DFT results

Compound	Space group	Case	lab value	Theory	Result
MgPt(BO3)2	R-3	-	-	r2SCAN	atomic volume 9.2 Å3/atom
TeSeO4	P42/m	-	-	r2SCAN	E_form -0.87 eV/atom
O4-LCO	P63mc	no spin	LiCoO2 (R-3m): formation enthalpy = -1.761 eV/atom (powder, 300 K)	r2SCAN+U	E_form -1.66 eV/atom
Ge5Te2	P-4m2	-	-	r2SCAN+D4	density 5.36 g/cc; electronic density of states at the Fermi level N(EF) 0.10 per eV per atom